Simulation summary

| formula | space group | case | functional | remark | result | experiment |
|---|---|---|---|---|---|---|
| tetragonal AlNi<sub>3</sub>Ti<sub>2</sub> | P4/mmm | lattice fixed to that of Ti<sub>2</sub>Ru<sub>3</sub>Al | DFT-r2SCAN | - | DOS within ~0.2 eV of E<sub>F</sub> 1.020 states/eV per atom | - |
| monoclinic SnThK<sub>2</sub>S<sub>4</sub> | P2/m | - | DFT-PBEsol | - | total (electronic + ionic) dielectric constant 22.0 | - |
| Mg2Cd5STe6 | R3m | - | DFT-PBEsol | - | reciprocal of the direction-averaged inverse hole effective mass 0.229 mₑ | - |
| rhombohedral CuY<sub>2</sub>Te | R3m | - | DFT-PBEsol | - | resistivity ρ at 300 K 90.3 μΩ-cm | - |
| monoclinic Be<sub>2</sub>Si<sub>2</sub>PBi<sub>3</sub> | C2 | - | PET-OMat-S (machine-learned potential) | without LO-TO splitting | highest phonon wavenumber at q = 0 (without LO–TO splitting) 551 1/cm | - |
| cubic BAs | F-43m | - | BEEF-vdW | - | volume 14.1 Å^3/atom | volume 13.63 Å³/atom (diffraction) |
| Heusler SnCo<sub>2</sub>Mn | - | +2.25% [110]/[001] shear strain | DFT-r2SCAN | - | net magnetic moment μ 1.30 μB/atom | unstrained SnCo2Mn (Fm-3m): saturation moment per atom 1.27 μB (saturation magnetisation) |
| cubic CuBa<sub>4</sub> | Pm-3m | - | WC | - | formation enthalpy 0.04 eV per atom | - |